[DFT-HSE06] double perovskite Sr2ErNbO6 (remark: 4f levels left out): computed band gap = 4.9 eV
[r2SCANh] Na2InSbS4 [R-3m]: computed band gap = 1.8 eV
[DFT-HSE06] Pd2Al2O7 [C2/m]: computed band gap = 3.1 eV
[DD-r2SCANH with spin-orbit coupling] TaNbO2I4 [P1]: computed band gap = 1.9 eV
[DFT-HSE06] Zn2BeTe3 [Cc]: computed band gap = 2.8 eV
[DFT-HSE06] SrGa2O4 [Pnma]: computed band gap = 4.7 eV; vs observed: SrGa2O4 (phase not stated): optical gap = 4.7 eV (optical absorption)
[DFT-HSE06] RbCeCuSe3 [Cmcm]: computed band gap = 1.6 eV
[DFT-HSE06] MgAl3NOF12 [R3m]: computed band gap = 3.9 eV
[B3LYP] Li2Ti3Pt2CuAl3 [Imm2]: computed band gap = 1.1 eV
[r2SCAN+rVV10] InSbSe3 [Pnma]: computed band gap = 1.3 eV; vs observed: band gap = 0.92 eV (optical measurement)
[DFT-HSE06] ScAsO4 [Cmmm]: computed band gap = 2.7 eV
[DFT-HSE06] NF3 (nitrogen(III) fluoride) [I-43m]: computed band gap = 8.7 eV
[r2SCAN+rVV10] CuMg2Se6 [P21/c]: computed band gap = 0.0 eV
[DFT-r2SCAN] SrCa6Pd3O12 [C2]: computed band gap = 1.9 eV
[r2SCAN+U] CuMgTiO4 [Imma]: computed band gap = 1.9 eV
[DFT-HSE06] Y2Zr4O11 [Cm]: computed band gap = 5.6 eV
[DFT-HSE06] Cs2AgSbTe4 [Fddd]: computed band gap = 0.8 eV
[DFT-HSE06] PbSn3Se4 [P21/m]: computed band gap = 1.1 eV
[DFT-HSE06] La4Sc3AlO12 [P21/c]: computed band gap = 5.9 eV
[DFT-r2SCAN] Ru3RhSb9Te3 [R3]: computed band gap = 0.4 eV
[DFT-r2SCAN] Ti4Be5Si3 [P2]: computed band gap = 0.0 eV
[DFT-HSE06] Sr4RuO6 [R-3c]: computed band gap = 1.9 eV
[DFT-HSE06] Tl2Te2O7 [P1]: computed band gap = 1.7 eV
[DFT-HSE06] P2Se3 (diphosphorus triselenide) [P21/c]: computed band gap = 2.5 eV